DFT results

## tetragonal BaOs2P2 (I4/mmm)
r2SCAN+rVV10 results
volume: 19.9 Å³/atom

## rhombohedral Ni3SeO8 (R-3m)
r2SCAN+rVV10 results
remark: the magnetic order is undecided
largest atomic moment: 0.77 μB
magnetisation: 0.03 T
size of the spin polarisation at Fermi level: 38 %
lead of parallel spins over the best other order: -3 meV per magnetic atom

## Fe7Be5Si7 (I4mm)
DFT (r2SCAN) results
net moment: 0.01 μB/atom

## Na2CdGeSe4 (I-42m)
r2SCAN+rVV10 results
volume: 28.3 Å³/atom

## chalcopyrite BeSnAs2 (I-42d)
hybrid DFT (HSE06) results
energy of formation: -0.25 eV/atom

## hexagonal VW2Be3 (P63/mmc)
DFT (r2SCAN) results
largest atomic moment: 0.85 μB
magnetisation: 0.18 T
size of the spin polarisation at Fermi level: 7 %
lead of parallel spins over the best other order: 17 meV per magnetic atom

## hexagonal ScPdIn (P-62m)
DFT (r2SCAN) results
shear modulus: 35 GPa
Young's modulus: 94 GPa

## tetragonal HfPtZnGa4 (P4/mmm)
DFT (r2SCAN) results
bulk modulus: 120 GPa

## hexagonal Hf2Ru3Si (P63/mmc)
DFT (r2SCAN) results
density: 12.14 g/cm³
energy above competing phases: 195 meV/atom
cohesive energy: 6.70 eV/atom
states at Fermi level: 0.62 per eV per atom

## tetragonal CeAuAl3 (I4mm)
DFT (r2SCAN) results
remark: the magnetic order is undecided
net moment: 0.00 μB/atom

## BeB7 (Cm)
r2SCAN+rVV10 results
net moment: 0.00 μB/atom

## rhombohedral Ba3Tm2S6 (R-3c)
DFT (r2SCAN) results
electronic permittivity by r2SCAN: 5.15

## MgCoO2 (P21/m)
r2SCAN+U results
density: 5.03 g/cm³
energy above competing phases: 4 meV/atom

## CsRbPa2Se6 (Fm-3m)
hybrid DFT (HSE06) results
calculated least direct gap: 1.56 eV

## monoclinic CoNi5Cu (Cm)
DFT (r2SCAN) results
energy of formation: 0.04 eV/atom

## SO3 (P31)
r2SCAN+rVV10 results
bulk modulus: 17 GPa

## hexagonal CsCuS (P63/mmc)
hybrid DFT (HSE06) results
calculated band gap: 1.33 eV

## LaSi2 (Cmmm)
DFT (r2SCAN) results
volume: 21.7 Å³/atom

## orthorhombic MnFeScO4 (Imma)
DFT (r2SCAN) results
density: 4.59 g/cm³
energy above competing phases: 20 meV/atom
cohesive energy: 5.86 eV/atom

## cubic Ti2CoAl (Fm-3m)
DFT-PBE results
density: 5.06 g/cm³
energy above competing phases: 141 meV/atom
cohesive energy: 5.06 eV/atom
states at Fermi level: 0.30 per eV per atom

## tetragonal KLaCo4P4 (P4/mmm), spin-unpolarized
DFT (r2SCAN) results
energy of formation: -0.77 eV/atom

## rhombohedral Tl2O (R-3m)
r2SCANh results
energy of formation: -0.64 eV/atom
lab value: formation enthalpy = -179 kJ/mol, or -0.618 eV/atom (anti-CdCl2 type)

## tetragonal MgZn3Te4 (P-4m2)
hybrid DFT (HSE06) results
calculated least direct gap: 2.38 eV
lab value: MgZn3Te4 (alloy, F-43m): band gap = 2.4 eV (UV-vis-NIR transmittance)

## trigonal In2VTe4 (P-3m1)
r2SCAN linear response results
magnon bandwidth by linear response: 45 meV
Curie-Weiss temperature by linear response: 162 K